Task: estimate the r2SCAN result for Au2CuSn (P3m1) (remark: doubtful).
Answer: mean Fermi velocity 9.113 10⁵ m/s

Q: What does PBEsol give for hafnium nitride (HfN) (P6_3/mmc) (remark: doubtful)?
A: The mean Fermi velocity is 5.116 10⁵ m/s.

Q: What does optB86b-vdW give for AuCu3-type ThSn3 (Pm-3m) (remark: doubtful)?
A: The mean Fermi velocity is 5.363 10⁵ m/s.

Task: estimate the LDA result for simple cubic tin (remark: doubtful).
Answer: mean Fermi velocity 13.02 10⁵ m/s

Task: estimate the LDA result for MgAl2 (P-3m1) (on the lattice of CdAl2).
Answer: mean Fermi velocity 11.68 10⁵ m/s

Q: What does PBEsol give for Ca2CoAg (P4/mmm) (biaxially strained by -2% in the (001) plane)?
A: The mean Fermi velocity is 2.910 10⁵ m/s, the largest spin moment on one atom is 0.333 μB, the energy relative to the unstrained cell is 1.973 meV/atom and the mean in-plane stress, positive in tension is -0.346 GPa.

Q: What does PBEsol give for CdIn2 (Fm-3m) (remark: doubtful)?
A: The mean Fermi velocity is 12.63 10⁵ m/s.

Q: What does WC give for TiMoN2 (P-3m1) (remark: doubtful)?
A: The mean Fermi velocity is 3.506 10⁵ m/s.

Q: What does PBE+D3 give for selenium (Se) (Pbam) (remark: doubtful)?
A: The mean Fermi velocity is 10.09 10⁵ m/s.

Q: What does LDA give for Heusler TiCo2Sn (Fm-3m)?
A: The mean Fermi velocity is 2.009 10⁵ m/s and the largest spin moment on one atom is 0.869 μB.
In the lab, it shows an ordered moment of 1.03 μB (for Co, Moment per Co).

Task: estimate the PBEsol result for B2 rhodium aluminide (remark: doubtful).
Answer: mean Fermi velocity 5.151 10⁵ m/s

Task: estimate the PBEsol result for Ta2MoLi (Fm-3m) (lattice parameters set to Ta2MoZn values) (remark: doubtful).
Answer: mean Fermi velocity 3.639 10⁵ m/s

Task: estimate the PBEsol result for hcp platinum (P6_3/mmc).
Answer: mean Fermi velocity 3.638 10⁵ m/s

Q: What does vdW-DF give for CdRuP2 (R3m)?
A: The mean Fermi velocity is 3.333 10⁵ m/s.

Task: estimate the r2SCAN result for zirconium nitride (ZrN) (P6_3/mmc) (biaxially strained by -1.5% in the (0001) plane) (remark: doubtful).
Answer: mean Fermi velocity 4.748 10⁵ m/s

Q: What does rVV10 give for SnCuO2 (P4mm)?
A: The mean Fermi velocity is 3.729 10⁵ m/s.

Task: estimate the LDA result for nickeline (nickel arsenide) (remark: doubtful).
Answer: mean Fermi velocity 5.272 10⁵ m/s

Q: What does LDA give for ordered Hf0.5Ti0.5Ge (Cmmm) (lattice parameters set to HfTiSi2 values) (remark: doubtful)?
A: The mean Fermi velocity is 4.263 10⁵ m/s.

Q: What does AM05 give for AgNiSeTe (R3m) (at a pressure of 12 GPa)?
A: The mean Fermi velocity is 6.067 10⁵ m/s.

Q: What does PBE give for BaPtSb (P-6m2) (remark: doubtful)?
A: The mean Fermi velocity is 4.357 10⁵ m/s.

Task: estimate the PBE result for ordered Hf0.5Ti0.5N (P-6m2) (biaxially strained by -1% in the (11-20) plane) (remark: doubtful).
Answer: mean Fermi velocity 4.288 10⁵ m/s

Q: What does r2SCAN give for beta-brass (CuZn) (Pm-3m) (remark: doubtful)?
A: The mean Fermi velocity is 14.01 10⁵ m/s.

Q: What does LDA give for NiCoSi (F-43m)?
A: The mean Fermi velocity is 2.731 10⁵ m/s.

Task: estimate the PBEsol result for B2 CdAg (lattice parameters set to MgAg values) (remark: doubtful).
Answer: mean Fermi velocity 14.71 10⁵ m/s

Task: estimate the r2SCAN result for EuTlSSe (R3m).
Answer: mean Fermi velocity 1.843 10⁵ m/s and largest spin moment on one atom 6.187 μB

Task: estimate the WC result for AuCu3-type ScIn3 (Pm-3m) (lattice parameters set to YIn3 values) (remark: doubtful).
Answer: mean Fermi velocity 5.832 10⁵ m/s

Q: What does LDA give for PdAu2Sn (P3m1) (at a pressure of 8 GPa) (remark: doubtful)?
A: The mean Fermi velocity is 7.132 10⁵ m/s.

Task: estimate the LDA result for HfMoN2 (P-3m1).
Answer: mean Fermi velocity 3.891 10⁵ m/s

Q: What does PBE give for TiWN2 (P-6m2) (-1% biaxial strain in the (0001) plane)?
A: The mean Fermi velocity is 2.228 10⁵ m/s, the energy relative to the unstrained cell is 4.354 meV/atom and the mean in-plane stress, positive in tension is -7.448 GPa.

Q: What does PBE give for AuNiSnBi (P3m1) (remark: doubtful)?
A: The mean Fermi velocity is 6.883 10⁵ m/s.

Q: What does LDA give for TiCo2Bi (Fm-3m)?
A: The mean Fermi velocity is 1.591 10⁵ m/s.

Task: estimate the PBEsol result for TiW (Pmmn) (remark: doubtful).
Answer: mean Fermi velocity 3.034 10⁵ m/s